Calculated properties

At the PBE+SOC level, a two-dimensional structure of PtSeTe (both in-plane lattice constants changed by +0.5%) shows a calculated E_gap of 0.00 eV.
According to GGA-PBE, TlMgSc2 [No. 225] (in the unit cell of Li2MgTl) has a calculated E_gap of 0.00 eV.
At the PBE0 level, aurous iodide [No. 138] (under biaxial strain of +4.5% in the (001) plane, other dimensions fixed) shows a calculated E_gap of 3.05 eV.
According to GGA-PBEsol, magnesium monoxide [No. 216] has a calculated E_gap of 3.50 eV. In the lab, MgO (Fm-3m) shows a band gap of 7.8 eV (direct).
At the r2SCAN0 level, manganese selenophosphate [No. 12] (in the unit cell of MnPS3) (remark: doubtful: the step to a band edge, which was taken from another method's bands, may not hold here) shows a calculated E_gap of 2.47 eV. In the lab, unstrained MnPSe3 (R-3) shows a band gap of 2.5 eV.
According to GW (G0W0@PBEsol), Zn2CaP2 [No. 164] has a calculated E_gap of 1.54 eV.
At the HSE06@PBE level, thallium(I) hexafluoroarsenate [No. 148] shows a calculated E_gap of 6.21 eV.
At the DFT-LDA level, ordered Ge0.625Si0.375 [No. 156] ([1-100] axis strained uniaxially by +0.8%) (remark: doubtful: the gap is so narrow that the bands may be crossed or inverted) shows a calculated E_gap of 0.12 eV.
According to DFT-LDA, CdMg2O3 [No. 12] ((100) biaxial strain, ε = +0.75%) has a calculated E_gap of 2.02 eV.
At the r²SCAN level, ordered Sr0.5Ca0.5ZrO3 [No. 123] shows a calculated E_gap of 3.84 eV.
At the HSE06@PBE level, ordered In0.25Ga0.25Al0.5N [No. 156] ([1-100] axis strained uniaxially by +1%) shows a calculated E_gap of 2.39 eV.
According to r²SCAN, Ge6SiC5 [No. 8] has a calculated E_gap of 0.00 eV.
At the HSE03 level, YCl3 [P63/m] shows a calculated E_gap of 5.12 eV.
At the GGA-PBEsol level, oxovanadium(V) phosphate [No. 12] (shear strain of +3% between the [010] and [100] directions) shows a calculated E_gap of 1.73 eV.
According to GW (G0W0@PBE), Ga2BP3 [P3m1] has a calculated E_gap of 1.52 eV.
At the MS2 level, a two-dimensional structure of iron dichloride shows a calculated E_gap of 0.00 eV.
At the GGA-PBEsol level, SnSi2Ge3 [P3m1] (at 3 GPa) shows a calculated E_gap of 0.00 eV.
At the GGA-PBEsol level, AlScYN3 [No. 156] shows a calculated E_gap of 0.24 eV.
At the DFT-LDA level, CuAsN2 [No. 122] (in the unit cell of CuPN2) shows a calculated E_gap of 0.92 eV.
According to vdW-DF-C09, ReWS3Se [No. 156] has a calculated E_gap of 0.00 eV.
At the HSE06@PBE level, ordered In0.5Ga1.5O3 [No. 8] (3 GPa) shows a calculated E_gap of 3.45 eV. In the lab, In0.5Ga1.5O3 (alloy) shows a band gap of 4.55 eV (film).
At the GGA-PBEsol level, NbHfCN [No. 10] shows a calculated E_gap of 0.00 eV.
At the PBE0@PBE level, InGa5P6 [Cm] shows a calculated E_gap of 2.60 eV.
At the DFT-LDA level, CuP2 [P21/c] shows a calculated E_gap of 0.76 eV. Experimentally, it has a band gap of 1.55 eV (optical absorption edge at room temperature).
According to GGA-PBEsol, NaRhO2 [R-3m] has a calculated E_gap of 0.00 eV.
At the HSE06@PBE level, TaBiSr2O6 [No. 25] shows a calculated E_gap of 2.71 eV.
According to GGA-PBEsol, LiC [Immm] (+3% biaxial strain in the (010) plane) has a calculated E_gap of 3.23 eV.
At the GGA-PBE level, RuHfSr2O6 [No. 127] shows a calculated E_gap of 0.00 eV.
According to HSE06@PBE, WO3 [P-421m] has a calculated E_gap of 2.83 eV. Measurements on WO3 (monoclinic, P21/c) find a band gap of 2.61 eV (powder, UV-vis diffuse reflectance).
According to GGA-PBEsol, Zn4SnSiO8 [F-43m] has a calculated E_gap of 1.17 eV.
According to HSE06@PBE, HfSnS2Se2 [P3m1] (-1.5% biaxial strain in the (0001) plane) has a calculated E_gap of 1.14 eV.
According to rev-vdW-DF2, ordered PtS0.5Se1.5 [No. 8] has a calculated E_gap of 0.00 eV.